Simulation summary

Within r2SCAN+rVV10, C2H6ClN5O4 in P-1 is found to have an electric field gradient Vzz at Cl of -0.37 ×10²¹ V/m², a ηQ(Cl) of 0.71, a size of the Cl NMR quadrupolar coupling CQ of 0.734 MHz and a Cl NQR frequency ν_NQR (highest line) of 0.397 MHz. Within r²SCAN, Mg2InVN4 in Pmn2_1 is found to have a formation energy relative to the convex hull of 10 meV per atom, an atomisation energy per atom of 4.59 eV atom⁻¹ and a ρ of 4.38 g/cm³. Rb5PaO5 in C2/c was studied in r²SCAN, where its average Bader volume of Rb equals 26.8 Å³, its average Bader volume of Pa equals 19.2 Å³ and its average Bader volume of O equals 18.9 Å³. Rh2ZnGa2 in P4/mbm was studied in r²SCAN, where its density of electronic states at εF equals 0.35 per eV per atom. VRuRh4 in Cmmm was studied in r²SCAN, where its reflectance (λ = 450 nm) equals 76 %, its reflectance (λ = 550 nm) equals 76 %, its reflectance (λ = 633 nm) equals 77 % and its reflectance (λ = 650 nm) equals 77 %. LaIn3 in P6_3/mmc was studied in r²SCAN, where its σ_abs/V for a small spherical nanoparticle in water at λ = 400–700 nm equals 17 μm²/μm³ and its σ_abs/V for a small spherical nanoparticle in water at λ = 700–1350 nm equals 2.8 μm²/μm³. Zr5Fe4Au in P4/mmm was studied in r²SCAN, where its average Bader charge of Zr equals 1.27 e, its average Bader charge of Fe equals -1.23 e and its average Bader charge of Au equals -1.44 e. Within r²SCAN, CsK2PdF6 in P2_1/c is found to have a cell volume per atom of 19.1 Å³/atom. Within r2SCAN shifted to the HSE06 gap, Tl2(HF2)2F in P-1 is found to have a long-wavelength limit of the optical refractive index n∞ of 1.71, a high-frequency dielectric constant of 2.93, a refractive index n (λ = 589 nm) of 1.77, a birefringence Δn at long wavelengths of 0.229, a 589 nm birefringence of 0.301 and an Abbe's number of 16. ThHSI in R3m was studied in r2SCAN+rVV10, where its mean energy of the filled sulfur 3p states measured from the valence band edge equals -1.11 eV, its 5p-projected electron count per I site in the occupied bands equals 5.1 and its mean energy of the filled iodine 5p states measured from the valence band edge equals -1.58 eV. MnPa2SeS4 in C2/m was studied in r²SCAN, where its closest Mn–S contact distance equals 2.55 Å, its closest Pa–S contact distance equals 2.73 Å and its closest Pa–Se contact distance equals 2.89 Å. Mg2NiPdAs2 in Ibam was studied in r²SCAN, where its reflectance dip wavelength equals 660 nm and its reflectivity at the dip equals 19 %. Within r²SCAN, Ni5Ir4Si4 in I4/m is found to have an imaginary dielectric function ε2 (interband only) at 3 eV of 13 and an imaginary dielectric function ε2 (interband only) at 5 eV of 8.3. CaSc5 in Cm was studied in r²SCAN, where its shear modulus G equals 29.3 GPa, its modulus of elasticity equals 72.5 GPa, its Poisson coefficient equals 0.24, its ρ equals 2.72 g/cm³, its B equals 46.0 GPa and its A^U equals 0.20. YZn in Cmcm was studied in r²SCAN, where its bare Drude plasma energy equals 3.77 eV, its minimum unscreened plasma energy over polarizations equals 2.92 eV, its lowest plasmon frequency equals 12.72 eV, its −Re(ε)/Im(ε) at a wavelength of 633 nm equals 0.56, its absorptance averaged over the solar spectrum in the opaque limit equals 42 % and its luminous transmittance T_lum for a 10 nm thin film equals 40 %. Within r2SCAN+rVV10, Tl5PuTe4 in C2/m is found to have a formation energy per atom of -0.59 eV atom⁻¹. Within r²SCAN, V4SnSiC2 in P-6m2 is found to have an average Bader volume of V of 9.2 Å³, an average Bader volume of Sn of 22.0 Å³, an average Bader volume of Si of 17.3 Å³ and an average Bader volume of C of 11.1 Å³. Pt7Ag6 in R-3m was studied in r²SCAN, where its Pt 5d projected DOS at the Fermi level (states/eV per Pt atom) equals 0.62 and its Ag 4d projected DOS at the Fermi level (states/eV per Ag atom) equals 0.050. ScMnPdPt in Pmmm was studied in r²SCAN, where its density of electronic states at εF equals 0.47 per eV per atom. BaSrCo2O6 in P-6m2 was studied in r2SCAN+U, where its average Bader charge of Ba equals 1.63 e, its average Bader charge of Sr equals 1.69 e, its average Bader charge of Co equals 1.60 e and its average Bader charge of O equals -1.09 e. Within r²SCAN, Ti5TaSn2 in I4/mmm is found to have a ρλ along the worst axis of 20.4 ×10⁻¹⁶ Ω m² and a spin polarization of the current of 44 %. Within r2SCAN+rVV10, Cs3CeU2S6 in C2/m is found to have a 5p-projected electron count per Cs site in the occupied bands of 6.0, a mean energy of the filled cesium 5p states measured from the valence band edge of -10.22 eV, a 5d-projected electron count per Ce site in the occupied bands of 1.7, a 4f-projected electron count per Ce site in the occupied bands of 1.2, a mean energy of the filled cerium 4f states measured from the valence band edge of -0.62 eV and a 6d-projected electron count per U site in the occupied bands of 1.9. Within r²SCAN, MgNbZn2 in P4/mmm is found to have a closest Mg–Zn contact distance of 2.79 Å and a closest Nb–Zn contact distance of 2.80 Å. cubic double perovskite Cs2BiCuBr6 was studied in r2SCAN+rVV10, where its density of states effective mass for electrons equals 0.75 m₀, its 300 K effective density of conduction-band states NC equals 1.6e+19 cm^-3, its energy offset of the second conduction band from the first equals 2.14 eV, its hole effective mass mp* equals 0.48 m₀, its hole density-of-states effective mass equals 1.3 m₀ and its valence band effective density of states Nv at 300 K equals 3.9e+19 cm^-3. Within r2SCAN+rVV10, Y5Bi3S in P6_3/mcm is found to have an electric field gradient Vzz at Bi of 19.9 ×10²¹ V/m², a ηQ(Bi) of 0.10, a size of the Bi NMR quadrupolar coupling CQ of 203 MHz, a Bi NQR frequency ν_NQR (highest line) of 33.8 MHz, an electric field gradient Vzz at S of -2.57 ×10²¹ V/m² and a ηQ(S) of 0.00. SrNiPt in P6_3/mmc was studied in r²SCAN, where its magnetic moment per atom equals 0.00 μ_B/atom. Li2PaNpO6 in R-3 was studied in r²SCAN, where its 6d-projected electron count per Pa site in the occupied bands equals 1.6, its mean energy of the filled protactinium 6d states measured from the valence band edge equals -4.65 eV, its 5f-projected electron count per Pa site in the occupied bands equals 1.5, its mean energy of the filled protactinium 5f states measured from the valence band edge equals -3.35 eV, its 6d-projected electron count per Np site in the occupied bands equals 1.5 and its mean energy of the filled neptunium 6d states measured from the valence band edge equals -4.65 eV. Within r2SCAN+U+rVV10, Cs2NiCl6 in Fm-3m is found to have an electric field gradient Vzz at Cs of 0.00 ×10²¹ V/m², an electric field gradient Vzz at Ni of 0.00 ×10²¹ V/m², an electric field gradient Vzz at Cl of 27.7 ×10²¹ V/m², a ηQ(Cl) of 0.00, a size of the Cl NMR quadrupolar coupling CQ of 54.7 MHz and a Cl NQR frequency ν_NQR (highest line) of 27.4 MHz. Within r2SCAN shifted to the HSE06 gap, Li2Sr4Al2Ta2ON8 in P2_1/c is found to have a long-wavelength limit of the optical refractive index n∞ of 2.18, a high-frequency dielectric constant of 4.74, a refractive index n (λ = 589 nm) of 2.26, a birefringence Δn at long wavelengths of 0.040, a 589 nm birefringence of 0.052 and an Abbe's number of 21. Ta4Nb2Mo in P-1 was studied in r²SCAN, where its formation energy per atom equals -0.04 eV atom⁻¹. Within r2SCAN+U+rVV10 shifted to the HSE06 gap, CsTlMoCl6 in P312 is found to have a calculated absorption onset relative to the band gap of 0.00 eV, an E_onset (direct absorption, α = 10/μm) of 1.27 eV, an α at 589 nm (direct transitions only) of 1.6 per μm and an ideal solar conversion efficiency of a 0.5 micron thick PV cell without phonon-assisted absorption of 24.3 %. Within HSE06, urea phase I (CH4ON2) is found to have a calculated band-gap energy of 6.65 eV. Measurements on it find an optical gap of 6.18 eV (optical data).